Simulation summary

compound & symmetry & case & functional & remark & ionization potential [eV] & experiment \\
\hline
M'-LuTaO$_{4}$(010) surface & P2/c & 5.4 Å thick film & PBE & - & 7.56 & - \\
CdZnSe$_{2}$(11$\bar{2}$0) surface & R3m & 8.3 Å thick film & WC & - & 5.76 & - \\
MgCdS2 & P4/mmm & (110) surface, 15.9 Å film & PBEsol & - & 4.86 & - \\
HfZrSe$_{4}$(100) surface & I$\bar{4}$m2 & 10.5 Å thick film & PBEsol & - & 5.78 & - \\
PbSnO$_{3}$(110) surface & Cmcm & 12.4 Å thick film & PBEsol0 & - & 6.49 & - \\
MgSnSSe(11$\bar{2}$0) surface & R3m & 5.9 Å thick film & PBE & - & 5.00 & - \\
diaspore (HAlO$_{2}$) & - & (010)-oriented surface, 7.1 Å thick film & PBE0@PBE & - & 8.31 & - \\
rhombohedral WS$_{2}$ & - & two-dimensional structure, 4L & HSE06@PBE & doubtful & 5.10 & WS2 (R3m): ionisation energy 5.74 eV (film, 1 layer) \\
InGaAlSb$_{3}$(100) surface & Imm2 & 8.9 Å thick film & PBE+D3 & - & 4.59 & - \\
tetragonal ZrO$_{2}$(100) surface & - & 9.0 Å thick film & PBEsol & - & 5.14 & - \\
HfSSe & P3m1 & two-dimensional structure, 2L & PBE+D3(BJ) & - & 5.72 & - \\
Ga$_{2}$PAs(11$\bar{2}$0) surface & P3m1 & 7.8 Å thick film & PBE+D3(BJ) & - & 5.28 & - \\